First-principles data

1. ludlockite As10Fe4O22Pb: rVV10 (remark: not the ground state) volume 15.1 Å³/atom [measured: volume 15.02 Å³/atom (diffraction)]